Calculated properties

Calculations on Sr2NbO3N (#71) with HSE06 yield a cell volume per atom of 14.6 Å^3/atom. Calculations on LiTcN2 (P63/mmc) with r²SCAN yield a cell volume per atom of 9.1 Å^3/atom. When VO(AsO4) (P21/c) is measured, the volume is 11.92 Å³/atom (298 K, diffraction). With r²SCAN, we obtain for VO(AsO4) (#62) a cell volume per atom of 13.0 Å^3/atom. Calculations on Cs2SrI4 (#139) with r2SCAN+rVV10 yield a cell volume per atom of 44.4 Å^3/atom. In experiments on YCuS2 (Pnma), the volume is 21.06 Å³/atom (diffraction). Calculations on YCuS2 (Pnma) with r²SCAN yield a cell volume per atom of 20.7 Å^3/atom. With r2SCAN+D3, we obtain for Cs2PtH6 (#225) a cell volume per atom of 19.5 Å^3/atom. When SrCo2P2 (I4/mmm) is measured, the volume is 16.71 Å³/atom (diffraction). With PBEsol, we obtain for SrCo2P2 (I4/mmm) a cell volume per atom of 15.9 Å^3/atom. With r²SCAN, we obtain for Li2IrTl (#216) a cell volume per atom of 15.9 Å^3/atom.